PET-MAD-S 1.6 (machine-learned potential) gives monoclinic In$_2$BPSb$_2$ in No. 12 a lowest optical phonon frequency at Γ (imaginary shown as negative) of -59.28 1/cm. DFT (PBE) predicts that GaAl2Sb3 in P3m1 has a lowest optical phonon frequency at Γ (imaginary shown as negative) of 47.81 1/cm. DFT (PBE) predicts that PbSi2C3 in Imm2 (+2.4% uniaxial strain along [010]) has a lowest optical phonon frequency at Γ (imaginary shown as negative) of 155.4 1/cm. Stillinger-Weber (force field) predicts that hexagonal ZnCdSe$_2$ in No. 186 has a lowest optical phonon frequency at Γ (imaginary shown as negative) of 43.86 1/cm. SevenNet-l3i5 (machine-learned potential) predicts that PbSrTi2O6 in P4mm has a lowest optical phonon frequency at Γ (imaginary shown as negative) of -73.83 1/cm. r2SCAN meta-GGA predicts that monoclinic HfSe$_2$ in No. 14 ((100) plane strained biaxially by -1%) has a lowest optical phonon frequency at Γ (imaginary shown as negative) of 53.56 1/cm. PBE+D3(BJ) predicts that CdCl2 in P-4m2 has a lowest optical phonon frequency at Γ (imaginary shown as negative) of 48.19 1/cm, an average high-frequency dielectric constant of 3.195 and a zero-frequency electronic refractive index (directional average) of 1.788. In experiments on CdCl2 (R-3m), the refractive index is 1.714 (at 589 nm, least principal value). DFT (PBE) gives Sc3InN4 in C2/m (at 4.5 GPa) a lowest optical phonon frequency at Γ (imaginary shown as negative) of 135.5 1/cm, an average high-frequency dielectric constant of 9.611 and a zero-frequency electronic refractive index (directional average) of 3.100. r2SCAN+rVV10 predicts that SnGeO2 in P4/nmm (+4.5% biaxial strain in the (001) plane, other dimensions held) has a lowest optical phonon frequency at Γ (imaginary shown as negative) of -172.2 1/cm. DFT (PBEsol) gives an ultrathin sheet of SnTiSe$_4$ a lowest optical phonon frequency at Γ (imaginary shown as negative) of 13.70 1/cm. r2SCAN meta-GGA gives trigonal PbSb$_2$O$_6$ in No. 162 ((10$\bar{1}$0) plane strained biaxially by +2.4%) a lowest optical phonon frequency at Γ (imaginary shown as negative) of 53.50 1/cm, an average high-frequency dielectric constant of 4.050 and a zero-frequency electronic refractive index (directional average) of 2.012. In experiments on unstrained PbSb2O6 (P-31m), the refractive index is 1.92 (at 589 nm, along c, immersion in Cargille liquids). r2SCAN meta-GGA gives monoclinic LuScF$_6$ in No. 10 (lattice parameters set to YLuF$_6$ values) a lowest optical phonon frequency at Γ (imaginary shown as negative) of -95.25 1/cm, an average high-frequency dielectric constant of 2.444 and a zero-frequency electronic refractive index (directional average) of 1.563.